DFT results

Formula; Symmetry; System; Functional; Remark; Result; observed
IrCu; P4/nmm; -; LDA; -; "DOS within ~0.2 eV of E_F 0.721 states/eV per atom; average v_F 3.400 10⁵ m/s; modulus of rigidity (Hill average) 123.5 GPa; Young's modulus (Voigt–Reuss–Hill average) 321.8 GPa; C11 469.4 GPa; C12 190.2 GPa"; -
Ba10SbP7; C2; -; r²SCAN; -; formation enthalpy -1.26 eV/atom; -
Rh3ZnGa2 intermetallic; P4/mmm; -; v2-sregTM; -; DOS within ~0.2 eV of E_F 0.219 states/eV per atom; -
ZnGe2O5; C2/c; -; optB88-vdW; -; computed direct gap E_g,dir 2.027 eV; -
CaBr2 (calcium bromide); R-3m; -; r2SCAN+D3(BJ); -; volume 32.4 A^3/atom; CaBr2 (Pnnm): volume = 32.74 Å³/atom (diffraction)
BaTiS3 (barium titanium sulfide); R-3c; -; PBEsol; doubtful: the cell is unstable against strain in DFT; "C11 62.46 GPa; C12 128.6 GPa; C13 56.97 GPa; C33 122.1 GPa; C44 22.40 GPa"; -
lead hafnium selenide PbHfSe3; P-1; -; PBEsol; -; volume 26.9 A^3/atom; -
LaNiCuGa; R3m; +3% uniaxial strain along [1-100], other dimensions held; HSE03; -; computed band gap 0.00 eV; -